First-principles data

[revPBE] lithium tellurate (Li2TeO4) [Cmcm] (remark: doubtful): hole eff. mass (directional harmonic avg.) = 2.521 m_e
[GGA-PBEsol] F4KNaNi [I4mm], (001) in-plane biaxial strain of +2.4%: lattice parameter a = 4.051 angstrom, c-axis lattice parameter = 12.19 angstrom, ρ = 3.266 g/cm³, average nearest-neighbor distance ⟨dNN⟩ = 2.103 angstrom, min. Na–1NN distance = 2.372 angstrom, maximum first-shell bond length around sodium = 2.872 angstrom
[SCAN] HfNi5 [F-43m] (remark: doubtful): spin polarization ratio near the Fermi energy = -47.05 %, highest spin magnetic moment among all atomic sites = 0.856 μB
[GGA-PBEsol] Al2PtTi [Fm-3m]: cell volume per atom = 14.8 Å³/atom
[GGA-PBE] cubic perovskite strontium titanium oxide, uniaxial strain ∥ [111]: -1.6%: computed minimum vertical band gap = 2.134 eV [measured: unstrained SrTiO3 (perovskite, Pm-3m): smallest direct gap = 3.75 eV (ellipsometry)]
[optB88-vdW] elpasolite caesium lithium yttrium chloride [Fm-3m], uniaxial strain ∥ [110]: -1%: electron effective mass = 1.43 m_e
[GGA-PBEsol] L12 Fe3Pt [Pm-3m], (001) in-plane biaxial strain of +2%: magnetic moment = 2.11 μB/atom [measured: unstrained Fe0.75Pt0.25 (Pm-3m): saturation moment per atom = 2.15 μB]
[GGA-PBEsol] GeSi2N4 [Imma], +2.25% shear strain between [010] and [001]: average nearest-neighbor distance ⟨dNN⟩ = 1.827 angstrom, min. Ge–1NN distance = 1.957 angstrom, maximum first-shell bond length around germanium = 1.982 angstrom